{"compound": "alpha-gallium nitride", "method": "DFT (PBEsol)", "static dielectric constant κ": 10.4, "expt.": "static permittivity 9 (hexagonal, 298 K)"}
{"compound": "Hf2TiSnO8", "space_group": "Immm", "system": "[010] axis strained uniaxially by -0.75%", "method": "DFT (PBEsol)", "longest Hf bond length in the first coordination shell [Å]": 2.081, "average lateral strain [%]": 0.128}
{"compound": "rock-salt GeS", "space_group": "Fm-3m", "method": "DFT (PBEsol)", "mean atomic volume [A^3/atom]": 19.0, "expt.": "GeS (Pnma): volume 20.48 Å³/atom (diffraction)"}
{"compound": "γ-MoC", "space_group": "P-6m2", "system": "at 12 GPa", "method": "RPBE", "lowest q = 0 optical phonon frequency ν_opt (minus sign if imaginary) [cm-1]": 554.2}
{"compound": "K2PtC2", "space_group": "P-3m1", "system": "[11-20]–[1-100] shear strain: +1.8%", "method": "DFT (PBE)", "remark": "doubtful", "hole effective mass (harmonic mean over directions) [m0]": 0.488}
{"compound": "PbCdSeTe", "space_group": "R3m", "system": "-1.2% biaxial strain in the (10-10) plane", "method": "PET-OMat-S (machine-learned potential)", "mean atomic volume [A^3/atom]": 29.0}
{"compound": "CuAu-ordered In0.5Ga0.5Sb", "method": "DFT (PBE)", "elastic stiffness constant C44 [GPa]": 29.32, "Poisson's ratio ν_H in the Hill approximation": 0.261, "empirically estimated Vickers hardness [GPa]": 3.440, "polycrystalline P-wave velocity [km s⁻¹]": 3.628, "transverse sound velocity v_t of the polycrystalline aggregate [km s⁻¹]": 2.063, "θ_D from elastic constants [K]": 212.4}
{"compound": "TiTaAl2", "space_group": "Pmmm", "system": "external pressure of 1.5 GPa", "method": "SevenNet-0 (machine-learned potential)", "lowest q = 0 optical phonon frequency ν_opt (minus sign if imaginary) [cm-1]": 81.10}
{"compound": "ZnGeTi2O6", "space_group": "R3", "system": "-2% biaxial strain in the (0001) plane", "method": "r2SCAN meta-GGA", "perpendicular strain ε_⊥ along the (0001) normal [%]": 3.913}
{"compound": "Hf3SnO8", "space_group": "Pm-3m", "method": "DFT (PBEsol)", "calculated lowest direct band-gap energy E_dir [eV]": 0.469}
{"compound": "TaW3", "space_group": "Fm-3m", "method": "DFT-LDA", "density of states at the Fermi level [states/eV per atom]": 0.403, "Fermi-surface average of v_F [10⁵ m/s]": 7.651}
{"compound": "alpha-NaS", "space_group": "P-62m", "system": "-2% uniaxial strain along [1-100]", "method": "DFT (PBE)", "a-axis lattice constant [Å]": 7.571, "c-axis length [Å]": 5.396, "mass per unit volume [g/cc]": 2.020, "avg. NN distance r_NN [Å]": 2.518, "minimum first-shell coordination distance d_min of Na [Å]": 2.838, "longest Na bond length in the first coordination shell [Å]": 2.962, "expt.": "unstrained NaS (α, Na2O2 type, P-62m): a = 7.629, c = 5.394 Å (X-ray diffraction), density 2.01 g/cm³"}
{"compound": "Ru4Co3Ni", "space_group": "P4/mmm", "method": "LAK", "net magnetization [μB per atom]": 1.79}
{"compound": "Co3Ni3Sn4S4", "space_group": "Cm", "system": "(001) in-plane biaxial strain of -0.8%", "method": "DFT-LDA", "mean density of states in a window of roughly ±0.4 eV centred on E_F [states/eV per atom]": 0.633}
{"compound": "MgCd2O3", "space_group": "P-3m1", "method": "MACE-MPA-0 (machine-learned potential)", "mean atomic volume [A^3/atom]": 12.3}
{"compound": "MoGe", "space_group": "P6/mmm", "method": "DFT (PBE)", "mean density of states in a window of roughly ±0.2 eV centred on E_F [states/eV per atom]": 0.614}